Q: What does r2SCAN+D3(BJ)+SOC give for Hg substituting for Ga (site 1 of 4) in Ga4Al4As3Sb5 (space group P1) (1 in 8) (remark: doubtful: it includes the strain energy of another functional's geometry)?
A: The substitution energy E_sub is 0.89 eV.

Q: What does PBE+D3 give for phenacite-type germanium nitride?
A: The heat of formation is -0.08 eV atom⁻¹.
In the lab, Ge3N4 (phase not stated) shows a formation enthalpy of -61.9 kJ/mol (298 K).

Task: estimate the PBE+D3(BJ) result for a 2D slab of tungsten disulfide (space group P63/mmc) (1 layer).
Answer: electron effective mass m* 0.31 mₑ

Task: estimate the GGA-PBEsol result for Hf substituting for In in In2Al3P4As (space group Cm) (1 in 6) (remark: doubtful: the moment doesn't fit the electron count, so bands are partly filled on this k-mesh).
Answer: M_tot per cell 0.664 Bohr magnetons and highest spin magnetic moment among all atomic sites 0.245 Bohr magnetons

Task: estimate the GGA-PBE result for a (111) slab of diamond (carbon) (18.6 Å film, hydrogen-capped).
Answer: CBM depth below vacuum 0.83 eV

Task: estimate the GGA-PBEsol result for a 2D slab of Si2Ge2H.
Answer: CBM depth below vacuum 3.95 eV

Task: estimate the r²SCAN result for antimony at the tin position in MoSn3S8 (space group R-3m) (1 in 6).
Answer: length of lattice vector a 7.410 angstrom, lattice parameter c 17.75 angstrom, average of the 6 shortest interatomic distances from the doping site 2.620 angstrom and relative change in mean atomic volume 0.656 %

Q: What does rev-vdW-DF2 give for a 2D slab of orthorhombic germanium selenide (2 layers)?
A: The CBM depth below vacuum is 3.70 eV.
In the lab, GeSe (Pnma) shows an electron affinity of 4.27 eV (ionisation energy less the band gap).

Task: estimate the RPBE result for a thin (111)-oriented layer of Fe3Ga (about 8 Å thick, with Pt for the outermost Fe).
Answer: net magnetic moment μ 1.04 μB/atom

Q: What does PET-OMat-S (machine-learned potential) give for a neutral silicon vacancy (site 1 of 4) in Ti4PtNi3Si4 (space group Pm) (24-atom cell, from the pure elements)?
A: The formation energy is 3.38 eV.

Q: What does GGA-PBE give for AgCuAl (11-20) (space group R3m) (7.2 Å film)?
A: The density of states within about 0.2 eV of the Fermi energy is 0.390 states/eV per atom.

Task: estimate the GGA-PBE result for a neutral carbon interstitial defect in TaW3N4 (space group C2) (24-atom cell).
Answer: density of states within about 0.4 eV of the Fermi energy 0.379 states/eV per atom